Computed values

BiF3 in P63/mmc by r2SCAN -> volume per atom 12.9 Å3/atom; vs experiment: BiF3 (Fm-3m): volume = 12.09 Å³/atom (295 K, diffraction)
C₇H₃F₂N in P2₁/m, pressure: 3 GPa by HSE06+D3 -> volume per atom 9.9 Å3/atom; vs experiment: C7H3F2N (P21/m) at ambient pressure: volume = 11.80 Å³/atom (172 K, diffraction)
Sc₂Ba₂P₂O in I4/mmm by r2SCAN-L -> volume per atom 27.3 Å3/atom
Hf₉Mg₂CaN₃ in P3̄m1 by MACE-MPA-0 (machine-learned potential) -> volume per atom 18.2 Å3/atom
Co₂PtTi in P2₁/m by PBEsol -> volume per atom 12.6 Å3/atom
KFeP in P4/nmm, at 1.5 GPa by PBEsol -> volume per atom 21.9 Å3/atom
ZrScN₂ in P4/mmm by PET-OMAD-S (machine-learned potential) -> volume per atom 11.4 Å3/atom
Ag₂Sr₂PSb in P6̄m2, ε_biax = +1.5% in the (101̄0) plane by HSE06 -> volume per atom 26.7 Å3/atom